First-principles data

[r²SCAN] O3 Sr1 Ti1 in P2₁/m, #11, -1.5% axial strain in the [001] direction (remark: without LO-TO splitting): highest optical phonon frequency at Γ = 841 cm⁻¹; vs measured: unstrained O3 Sr1 Ti1 (cubic perovskite, Pm-3m): highest zone-centre phonon 544 cm⁻¹ (single crystal, 300 K, infrared ellipsometry)
[BEEF-vdW] Au5 In1 Sb1 in P4/mmm, #123: computed bandgap = 0.00 eV
[PBEsol] Cl3 Cs1 in R-3m, #166 (remark: doubtful): hole effective mass (harmonic mean over directions) = 2.020 m_e
[LDA] Ga2S2Te in I41md (remark: doubtful: it includes the strain energy of another functional's geometry): formation energy from the elements = -0.63 eV per atom
[PBEsol] As1 La1 Ni1 in I4₁md, #109: bulk elastic modulus = 108 GPa
[MS2] Al2 Ga3 Lu1 in P-3m1, #164: cell volume per atom = 17.7 A^3/atom
[PBEsol] Ga3 Ir2 Pd1 in P4/mmm, #123: cell volume per atom = 14.0 A^3/atom
[PET-MAD-S 1.6 (machine-learned potential)] Li3Cl2At in Imm2: formation energy from the elements = -1.80 eV per atom
[GFN1-xTB (tight binding)] S2 Se4 Ti1 Zr2 in C2/m, #12, ε_biax = +0.75% in the (010) plane (remark: doubtful: it relaxed to a cell whose proportions differ from the given one's by over 8%): cell volume per atom = 21.4 A^3/atom
[HSE06] Ce2N2Se in P-3m1, -2% biaxial strain in the (0001) plane: computed smallest valence-to-conduction band gap at the same k-point = 1.974 eV, E_strain = 10.73 meV/atom, average in-plane stress (σxx + σyy)/2 (tensile > 0) = -4.966 GPa
[r²SCAN] Ga2 Ni1 Rh3 in P-3m1, #164: average DOS within approximately ±0.2 eV of the Fermi level = 0.491 states/eV per atom, largest atomic spin magnetic moment = 1.043 μB
[HSE06] BaCu2O2 in I41/amd, +6.75% shear strain between [001] and [100]: computed smallest valence-to-conduction band gap at the same k-point = 2.526 eV
[PET-MAD-S 1.6+D3(BJ) (machine-learned potential)] Au3 Nb1 Te4 in P-43m, #215: G_Hill = 18.08 GPa, Young's modulus (Voigt–Reuss–Hill average) = 46.82 GPa, C11 = 73.97 GPa, C12 = 20.05 GPa, C44 = 13.76 GPa, Poisson's ratio from the Hill-averaged bulk and shear moduli = 0.295
[r²SCAN] C2 Hf1 Si1 in P3m1, #156: hole effective mass (harmonic mean over directions) = 1.052 m_e
[PET-MAD-S 1.6 (machine-learned potential)] Bi2 Mg2 Zn1 in P3m1, #156: C44 = 14.74 GPa, Poisson's ratio from the Hill-averaged bulk and shear moduli = 0.313, longitudinal sound speed in the polycrystalline material = 3.261 km s⁻¹, speed of sound (shear waves, polycrystal) = 1.703 km s⁻¹, elastic Debye temperature θD = 190.2 K
[r2SCAN+D3(BJ)] Mg1 Se6 Zn5 in Cm, #8: electron effective mass m* = 0.14 m_e
[r²SCAN] Hf5 Sn2 Ti1 in I4/mmm, #139: volumetric mass density = 11.66 g/cm³, mean NN distance = 3.095 Å, a-axis lattice constant = 6.192 Å, unit-cell edge length c = 8.750 Å, average distance from Hf to its 12 nearest neighbors = 3.095 Å
[SG4] As1 Sb2 Sc4 Te1 in Cmmm, #65: formation energy from the elements = -1.15 eV per atom
[PBEsol] Al2 Ga1 N3 in Imm2, #44, +1.5% axial strain in the [001] direction: E_strain = 1.312 meV/atom, uniaxial normal stress (compression negative) = 2.707 GPa
[r2SCAN+D3(BJ)] Cl in P2₁/c, #14, at 1.5 GPa (remark: without LO-TO splitting): highest optical phonon frequency at Γ = 478 cm⁻¹; vs measured: Cl (Cmce) at ambient pressure: highest zone-centre phonon 539 cm⁻¹ (Raman spectroscopy)
[HISS] CdHgZn2Te4 in I-4: computed bandgap = 1.68 eV
[MACE-MPA-0+D3(BJ) (machine-learned potential)] Br6 Cd1 Ir1 Rb1 in P312, #149: formation energy from the elements = -1.04 eV per atom
[Stillinger-Weber (force field)] Cd4 S3 Te1 in Amm2, #38 (remark: without LO-TO splitting): highest optical phonon frequency at Γ = 367 cm⁻¹
[M06-SX] C1 F1 O3 Rb1 Sr1 in P-6m2, #187, ε_biax = +2% in the (10-10) plane: computed smallest valence-to-conduction band gap at the same k-point = 6.096 eV
[LAK] Cu1 N2 S2 Y3 in P-4m2, #115: electron effective mass m* = 2.52 m_e
[HSE06] Ba4 O3 in P-43m, #215: a-axis lattice constant = 6.050 Å, volumetric mass density = 4.479 g/cm³, mean NN distance = 2.564 Å, shortest Ba nearest-neighbour distance = 2.564 Å, largest Ba–ligand distance in the first coordination shell = 2.564 Å
[PBEsol] Ga1 V2 in I4/mmm, #139: C13 = 114.8 GPa, C33 = 264.8 GPa, C44 = 118.9 GPa, Drude plasma energy ħω_p averaged over directions = 3.902 eV, free-carrier plasma energy in the ab plane = 4.556 eV, direction-averaged ρλ = 10.11 10⁻¹⁶ Ω m²
[SevenNet-0 (machine-learned potential)] Ba4SrTe5 in R-3m: lowest ω_opt(Γ) (< 0 if imaginary) = 27.42 cm⁻¹
[rVV10] Ir1 Si2 in Cmce, #64: cell volume per atom = 15.4 A^3/atom
[LDA] Zn4Se3Te in Pmm2, +5.4% shear strain between [100] and [001]: lowest ω_opt(Γ) (< 0 if imaginary) = 54.16 cm⁻¹
[PET-MAD-S 1.6 (machine-learned potential)] InGaAl2Sb4 in Pmm2: G_Hill = 24.74 GPa, Young's modulus (Voigt–Reuss–Hill average) = 63.29 GPa, Poisson's ratio from the Hill-averaged bulk and shear moduli = 0.279, empirical Vickers hardness estimate = 3.736 GPa, longitudinal sound speed in the polycrystalline material = 4.052 km s⁻¹, speed of sound (shear waves, polycrystal) = 2.244 km s⁻¹
[AM05] In2 La3 in I4/mmm, #139: average DOS within approximately ±0.2 eV of the Fermi level = 1.232 states/eV per atom